Calculated properties

InAlPSb (P3m1), biaxial ε∥ = -3%, (11-20) plane; DFT (PBE); strain along the (11-20) plane normal 2.587 %
NbRu (R-3m); SevenNet-l3i5 (machine-learned potential); V/N 16.3 Å3/atom; vs experiment: NbRu (P4/mmm): volume = 15.21 Å³/atom (diffraction)
LaZnSbS (P4/nmm); DFT (PBE); elastic stiffness c33 35.84 GPa; elastic stiffness c44 10.84 GPa; polycrystalline Poisson's ratio ν (Hill average) 0.355; polycrystalline longitudinal sound velocity 3.038 km/s; polycrystalline transverse sound velocity 1.441 km/s; Debye temperature (elastic) 163.6 K
cubic CsPbBr3 (Pm-3m), +5.4% shear strain between [110] and [001]; PBE+D3; theoretical minimum direct energy gap 1.696 eV